DFT results

PBE run on cubic SrTiO3, Ni substitutional on Ti, 1 out of 8 finished: computed width of the largest electronic gap close to EF = 0.464 eV, computed HOMO-LUMO gap = 0.268 eV [measured: undoped SrTiO3 (perovskite, Pm-3m): band gap = 3.3 eV]
PET-OMat-S (machine-learned potential) run on Ni2HgPb (P-6m2) finished: K0 = 93 GPa
LDA run on orthorhombic GaAl2P3 (Imm2, no. 44), (010) slab, 17.5 Å thick film finished: CBM depth below vacuum = 4.7 eV
PBEsol run on B2NP (R3m), (11-20) surface, 7.3 Å film finished: ionization energy = 5.1 eV
WC run on CdIn2Se4 (P-42m) finished: V/N = 28 Å^3/atom
AM05 run on rhombohedral Sc2O3 (R-3c, no. 167) finished: formation energy = -3.6 eV atom⁻¹ [measured: Sc2O3 (Ia-3): formation enthalpy = -1909.9 kJ/mol (298 K)]
PBE run on BaGa2H2 (P-3m1), O substituting for H, 1 in 12 finished: substitution energy = -2.9 eV
PBE0@PBE run on orthorhombic InOBr (Pmmn, no. 59), S substitutional on Br, 25% S-doped finished: computed HOMO-LUMO gap = 2.168 eV, M_tot per cell = 1 μ_B, highest spin moment of any atom = 0.449 μ_B
PBE+D3 run on CuBi (P63/mmc), (11-20) surface, 4.3 Å film finished: computed E_gap = 0.0 eV [measured: bulk CuBi (NiAs type, P63/mmc): band gap = 0 eV (a metal, no gap)]
rev-vdW-DF2 run on Te-I, neutral interstitial H atom, 27-atom simulation cell, +1.6% equibiaxial strain parallel to (0001) finished: computed HOMO-LUMO gap = 0.000 eV
PBEsol run on rhombohedral CoCuSi4 (R-3m, no. 166), (11-20) slab, 5.8 Å thick film finished: workfunction = 4.9 eV
PBEsol run on TlCl (Fm-3m), (001) surface, 9.8 Å film finished: ionization energy = 5.6 eV
PBE+D3 run on gamma-GaSe (R3m), neutral Ga-on-Se antisite (site 1 of 2), 52-atom cell, Se-rich (remark: doubtful: it includes the strain energy of another functional's geometry) finished: formation energy = 4.2 eV
PBEsol run on cuprite (Cu2O), Mn substitutional on Cu, 1 out of 16 finished: unit-cell edge length a = 4.246 Å, average of the 2 shortest interatomic distances from the doping site = 1.877 Å, volume change per atom = 0.901 %
PBEsol run on ZnCr2O2Se2 (Cm), P substituting for Se (site 2 of 3), 1 in 8 finished: M_tot per cell = 23 μ_B, highest spin moment of any atom = 2.449 μ_B
SevenNet-l3i5+D3(BJ) (machine-learned potential) run on orthorhombic TiSi3O8 (Immm, no. 71), P substitutional on O (site 2 of 3), 1 out of 24 finished: substitution energy = 8.5 eV